1. InVO3 (space group #155): hybrid DFT (HSE06) maximum local spin moment 1.570 μB
2. W3Re (space group #223): rSCAN (remark: doubtful) average DOS within approximately ±0.4 eV of the Fermi level 0.678 states/eV per atom
3. VOCl (space group #59), isolated sheet, 2 layers: DFT-LDA average DOS within approximately ±0.2 eV of the Fermi level 0.869 states/eV per atom, spin polarization near EF 98.85 %, maximum local spin moment 1.855 μB
4. FeB-type HfSi (100), 10.2 Å film: DFT (PBEsol) mean nearest-neighbor separation 2.543 angstrom, geometric slab thickness excluding atomic radii 8.630 angstrom, minimum interatomic distance 2.425 angstrom
5. Si5C (100) (space group #44), 3.5 Å film: DFT (PBE) EA 4.32 eV
6. In4Al2As5Sb (space group #8), neutral indium-on-aluminum antisite (next to 4 As), 36-atom cell, from the pure elements: DFT (PBEsol) defect formation energy 0.41 eV
7. Hf2Si2PI (space group P4mm), neutral Si-on-P antisite, 24-atom cell: DFT (PBEsol) avg. 1NN radial relaxation around the defect (+ outward, − inward) 0.041 angstrom, displacement d_max of the most displaced host atom 0.064 angstrom
8. HfZr2SnSe8 (space group #12): PBE+D3(BJ) length of lattice vector a 13.81 angstrom, unit-cell edge length b 3.748 angstrom, cell parameter along the c axis 13.10 angstrom, mass density 6.220 g/cm³, mean nearest-neighbor separation 2.673 angstrom, β (conventional cell) 119.0 °
9. NiCu, (001) surface slab, about 8 Å thick ({311} on the underlying cubic axes), with Ag for the outermost Cu: DFT (PBE) E_vac − EF 4.32 eV
10. Sr3ZrNb2O9 (space group #164): DFT (r2SCAN) average DOS within approximately ±0.4 eV of the Fermi level 0.228 states/eV per atom
11. ordered W0.25Mo0.75S2 (space group #6), isolated sheet, 1 layer: DFT (r2SCAN) EA 4.14 eV
12. tetragonal BaO2 (001) (space group #139), 13.8 Å film: MS2 EA 1.81 eV
13. Cd (space group Fm-3m): MACE-MPA-0 (machine-learned potential) mean atomic volume 22.6 Å^3/atom; vs experiment: Cd (P63/mmc): volume = 21.59 Å³/atom (diffraction)
14. LaRhGe3 (100) (space group #107), 8.8 Å film: DFT (r2SCAN) mean nearest-neighbor separation 2.582 angstrom, geometric slab thickness excluding atomic radii 6.886 angstrom, minimum interatomic distance 2.362 angstrom
15. BaPtSb (space group #187): DFT (PBE) mean atomic volume 30.4 Å^3/atom
16. ordered Rb0.5K0.5Cl (space group #123), potassium-site barium, 1 in 8: AM05 substitution energy 1.08 eV